r2SCAN run on Ni13ZnGe8 (P3121) finished: elongation of the equilibrium morphology = 1.07, equilibrium morphology flatness = 1, percentage area of the main crystallographic form in the equilibrium habit = 42 %, average surface energy of the equilibrium crystal shape = 1.46 J/m^2, energy of formation for a particle 5 nanometres in size = -0.118 eV atom⁻¹, equilibrium morphology sphericity = 0.94
r2SCAN run on orthorhombic YNiAg (Pmma) finished: formation enthalpy = -0.28 eV atom⁻¹
G₀W₀@r2SCAN run on Y2Si3O3N4 (P-421m) finished: theoretical difference between the direct and fundamental G0W0 band gaps without excitonic effects = 0.71 eV
r2SCAN run on monoclinic Li3TaO4 (P2/c) finished: V/N = 9.3 Å3/atom [expt.: Li3TaO4 (C2/c): volume 9.39 Å³/atom (diffraction)]
PBEsol run on orthorhombic Ti2S (Pnnm), compare: elements finished: GGA-PBEsol atomic volume = 14.17 Å3/atom, E_f (PBEsol) = -1.230 eV atom⁻¹ [expt.: volume 14.72 Å³/atom (diffraction)]
an optimally tuned hybrid with spin-orbit coupling run on tetragonal Ba7SrTi8O24 (I4mm) finished: theoretical band-gap energy = 3.59 eV
r2SCAN run on (0001) D019 Fe3Sn surface finished: r²SCAN ΔE_ads(H) = -0.834 eV
r2SCAN+rVV10 run on orthorhombic Gd3RuO7 (Cmcm) (remark: the magnetic order is undecided) finished: largest atomic magnetic moment = 6.87 Bohr magnetons, magnetisation μ_0M = 0.33 T, energy of the lowest non-ferromagnetic order relative to the ferromagnetic state = -8 meV per magnetic atom
r2SCAN+rVV10 run on (102) kesterite Cu2BeSnSe4 surface (remark: may be polar) finished: surface formation energy = 0.64 J/m^2
r2SCAN+rVV10 run on orthorhombic Y2Cu2Ag (Cmmm), neutral copper vacancy defect finished: vacancy-induced Δμ_tot = 0.00 Bohr magnetons
r2SCAN run on ScTa2C3 (C2/m), (131) surface (remark: on (131), next to C and Ta) finished: energy barrier for dissociating gaseous H2 on the surface (r²SCAN) = 0.38 eV, energy barrier for H2 dissociation from the molecularly adsorbed state (r²SCAN) = 0.53 eV, r2SCAN transition-state energy for H2 dissociation = 0.38 eV, DFT-r2SCAN energy of side-by-side H2 dissociation products = -0.02 eV
r2SCAN run on Ti4WIr3 (Im-3m) (remark: the magnetic order is undecided) finished: net magnetic moment μ = 0.05 μB per atom
r2SCAN+U run on BaTb2NiO5 (Immm) (remark: 4f levels left out) finished: theoretical direct gap E_g^dir = 2.91 eV
r2SCAN run on Y5Si4 (P21/c), (100) surface finished: adsorption energy of the undissociated N2 molecule with the r²SCAN meta-GGA = -1.19 eV
B3LYP run on monoclinic Mg8Hg7ZnO16 (C2/m) finished: formation enthalpy = -1.67 eV atom⁻¹
r2SCAN+rVV10 run on (001) tetragonal Ba5In4Bi5 surface (P4nc) finished: surface formation energy = 0.54 J/m^2
r2SCAN run on CuIrO4 (Cmmm), neutral O vacancy, O-rich finished: formation energy = 1.72 eV
HSE06 run on Cs3CuS2 (R-3c) finished: theoretical direct gap E_g^dir = 2.95 eV, theoretical band gap including spin-orbit coupling = 2.93 eV
r2SCAN+U run on orthorhombic La9Ni5O19 (Fmm2) finished: elastic shear modulus = 60 GPa, Young's modulus = 157 GPa
r2SCAN+rVV10 run on orthorhombic K2ZnSe2 (Ibam), neutral selenium vacancy defect, Se-rich growth conditions finished: formation energy = 3.63 eV
r2SCAN run on cubic Gd2Mn2O7 (Fd-3m) finished: net magnetic moment μ = 1.82 μB per atom
r2SCAN+rVV10 run on Ag2CdSiSe2S2 (C2) finished: density = 5.12 g/cc, E_hull (compound itself excluded from the hull) = 36 meV atom⁻¹, energy of cohesion = 3.48 eV atom⁻¹
PBEsol run on monoclinic NbB3 (C2/c), dilute Sb impurity finished: solution energy of Sb relative to its pure element = 4.54 eV, enthalpy of solution of Sb at saturation = 4.54 eV, Sb-induced volume change per dopant atom = 7.3 Å^3
r2SCAN run on monoclinic Ca11Al14O32 (C2) finished: K_0 = 98 GPa
r2SCAN+rVV10 run on orthorhombic Sr2MgCu2 (Immm) (remark: the magnetic order is undecided) finished: largest atomic magnetic moment = 0.03 Bohr magnetons, magnetisation μ_0M = 0.03 T, modulus of the electron spin polarization P(E_F) = 9 %
G0W0 with spin-orbit coupling run on beta-AgVO3 (Cm) finished: theoretical band-gap energy = 2.73 eV
HSE06 run on CaFe2O4-type BaLa2O4 finished: theoretical direct gap E_g^dir = 4.62 eV
r2SCAN run on Sr3Ag2 (R-3), (10-10) surface finished: surface formation energy = 0.50 J/m^2
RPBE run on SrNiAl2 (Cmcm), (010) surface (remark: on (010), next to Sr) finished: activation barrier E_a for dissociating gaseous H2 on the surface, calculated with the RPBE functional = 0.14 eV, transition-state energy E_TS for dissociative adsorption of H2 with the RPBE functional = 0.14 eV
r2SCAN run on monoclinic Sc5TeSe5 (C2/m) finished: V/N = 22.9 Å3/atom
HSE06 run on Ca3Ga3NbSi2O14 (P321) finished: theoretical direct gap E_g^dir = 5.41 eV, theoretical band gap including spin-orbit coupling = 5.31 eV
r2SCANh run on triclinic BaMg8Zn15S24 (P1) finished: net magnetic moment μ = 0.00 μB per atom